Calculated properties

formula & symmetry & case & method & remark & result & measured \\
\hline
MnCo3B2 & Fmm2 & - & PBEsol+DMFT & - & largest lasting moment of a d shell in the paramagnet 2.284 μB; largest instantaneous moment of a d shell 2.818 μB & - \\
Ba$_{2}$LaFeO$_{6}$ & Fm$\bar{3}$m & Rb$_\text{Ba}$ defect, on 1 of 8 sublattice sites & DFT-HSE06 & not the ground state & calculated widest gap near the Fermi level 1.809 eV; calculated gap between filled and empty levels 0.000 eV; net spin moment of the cell 13 μB; largest spin moment on one atom 2.852 μB & - \\
Ga$_{3}$Al$_{3}$P$_{2}$As$_{4}$ & Pmm2 & Si$_\text{As}$ defect (next to 1 Al and 3 Ga), 12.5% Si substitution & DFT-HSE06 & - & calculated widest gap near the Fermi level 1.310 eV; calculated gap between filled and empty levels 0.000 eV & - \\
ordered Hf$_{0.75}$Ti$_{0.25}$N & C2/m & V$_\text{Hf}^{0}$ defect (site 3 of 4), 48-atom supercell, elemental reference states & PET-OMat-S (machine-learned potential) & - & formation energy 2.5 eV & - \\
NiPtBi$_{2}$ (10$\bar{1}$0) surface & P$\bar{3}$m1 & 11.1 Å thick layer & vdW-DF-C09 & - & density of states within about 0.2 eV of the Fermi level 0.612 states/eV per atom & - \\
GdScO3 & Pnma & Rh substituting for Gd, 1 in 8 & DFT-PBEsol & doubtful: the result may have an error that comes from the set-up or the analysis & mean distance from the doped site to its 8 nearest neighbours 2.339 Å & - \\
CaScS$_{2}$ & R$\bar{3}$m & N$_\text{i}^{0}$ defect, 28-atom supercell, elemental reference states & DFT-HSE06 & doubtful: it includes the strain energy of another functional's geometry & formation energy 0.7 eV & - \\
Sn$_{6}$SiO$_{8}$ & F$\bar{4}$3m & Bi$_\text{Si}$ defect, on 1 of 4 sublattice sites & DFT-r2SCAN & doubtful: the cell's symmetry or starting geometry may have kept it from a lower structure & lattice constant a 10.52 Å; mean distance from the doped site to its 4 nearest neighbours 2.201 Å; change in volume per atom 4.588 % & - \\
magnesium zirconate (MgZrO$_{3}$) & R$\bar{3}$ & Al$_\text{Mg}$ defect, on 1 of 8 sublattice sites & DFT (LDA) & - & net spin moment of the cell 0.999 μB; largest spin moment on one atom 0.235 μB & - \\
RhPdBi$_{4}$ (101) surface & P4/mmm & 11.6 Å thick layer & DFT-PBEsol & - & work function 4.2 eV & - \\
diiron phosphide (Fe$_{2}$P) & Pnma & (001)-oriented surface, 12.9 Å thick layer & DFT-r2SCAN & - & density of states within about 0.2 eV of the Fermi level 0.655 states/eV per atom; spin polarisation near the Fermi level -33.47 %; largest spin moment on one atom 2.701 μB & - \\
HgTeCl & P$\bar{1}$ & 2D form, 3-layer-thick film & r2SCAN+D3(BJ)+SOC & - & cleavage energy 0.4 J/m2 & - \\
hexagonal Mn$_{3}$Ge & - & - & SevenNet-0 (machine-learned potential) & - & formation energy -0.1 eV/atom & - \\
FeCo$_{2}$PtNi$_{4}$ & Pmmm & Ni$_\text{Co}^{0}$ defect, simulation box of 32 atoms & DFT-r2SCAN & - & density of states within about 0.4 eV of the Fermi level 0.757 states/eV per atom; spin polarisation near the Fermi level -63.62 %; net spin moment of the cell 39.5 μB; largest spin moment on one atom 3.075 μB & - \\
Ca2Pt6Pd2P & Cm & Ga substituting for Pt (8-fold site), 1 in 18 & HSE12s & - & density of states within about 0.4 eV of the Fermi level 0.333 states/eV per atom & - \\
HfTaNbC$_{3}$ & P4mm & V$_\text{Hf}^{0}$ defect (site 1 of 2), 48-atom supercell, elemental reference states & DFT-HSE06 & doubtful: it includes the strain energy of another functional's geometry & formation energy 7.6 eV & - \\
Pb$_{3}$Sn$_{2}$STe$_{4}$ (11$\bar{2}$0) surface & R3m & 6.7 Å thick layer & vdW-DF2 & - & electron affinity 4.4 eV & - \\
Ti2Pt2GeSi & R3m & neutral Pt-on-Si antisite (site 1 of 2), 48-atom cell, from the pure elements & DFT-PBEsol & - & formation energy 2.7 eV & - \\
Hf$_{5}$RuRh$_{4}$ & - & (110)-oriented slab, roughly 9 angstroms thick & DFT-PBEsol & - & lattice constant a 4.636 Å; lattice constant b 15.63 Å; mean distance to the nearest neighbour 2.686 Å; height between the outermost atoms 7.029 Å & - \\
Ba$_{2}$RuInO$_{6}$ & Fm$\bar{3}$m & P$_\text{O}$ defect, on 1 of 18 sublattice sites & DFT-PBEsol & not the ground state; doubtful: the moment doesn't fit the electron count, so bands are partly filled on this k-mesh & net spin moment of the cell 7.863 μB; largest spin moment on one atom 1.573 μB & - \\
Li$_{2}$PdBr$_{6}$ & P$\bar{3}$1m & 2D form, 4-layer-thick film & HSE06+D3 & - & ionization energy 7.8 eV & - \\
Ta$_{8}$Ru (110) surface & I4/mmm & 13.8 Å thick layer & DFT-HSE06 & doubtful: it includes the strain energy of another functional's geometry & surface energy 2.8 J/m2 & - \\
Cs3Cl2Br & P-3m1 & (10-10) surface, 8.6 Å film & DFT-r2SCAN & - & ionization energy 5.4 eV & - \\
ScPdCu & Cmcm & Pd$_\text{Cu}^{0}$ defect, simulation box of 36 atoms & DFT-r2SCAN & - & density of states within about 0.4 eV of the Fermi level 0.597 states/eV per atom & - \\
Ca$_{4}$IrO$_{6}$ & R$\bar{3}$c & - & r2SCAN+rVV10 & - & largest spin moment on one atom 0.505 μB & ordered moment 0.42 μB (for Ir, 4 K, neutron powder diffraction) \\
YZnGa$_{3}$ (100) surface & I4mm & 12.5 Å thick layer & DFT-r2SCAN & - & surface energy 0.8 J/m2 & - \\
AuCu$_{3}$ & P6$_{3}$/mmc & - & DFT-r2SCAN & - & lattice constant a 5.281 Å; lattice constant c 4.315 Å & - \\
V$_{3}$B$_{2}$ & P4/mbm & Li$_\text{V}$ defect (12-fold site), on 1 of 18 sublattice sites & PET-OMat-S (machine-learned potential) & - & substitution energy 1.8 eV & - \\
FePt$_{2}$Ni & P4mm & Mn$_\text{Fe}$ defect, on 1 of 8 sublattice sites & DFT-r2SCAN & doubtful: the cells may differ in a second way, such as a distortion that only some of them made, so their differences needn't come from the stated change & lattice constant a 2.761 Å; lattice constant c 7.107 Å; mean distance from the doped site to its 12 nearest neighbours 2.670 Å; change in volume per atom 0.626 % & - \\
Te$_{2}$P$_{2}$S & C2/m & - & DFT (LDA) & - & volume 22 Å³/atom & - \\
NiZnAs & F$\bar{4}$3m & Pd$_\text{Ni}$ defect, on 1 of 8 sublattice sites & DFT-HSE06 & doubtful: it includes the strain energy of another functional's geometry & substitution energy -0.2 eV & - \\
ordered Cs$_{0.2}$Rb$_{0.8}$I & Immm & - & HISS+SOC & - & calculated smallest direct gap 4.817 eV; hole mass (harmonic mean over directions) 1.122 m_e & - \\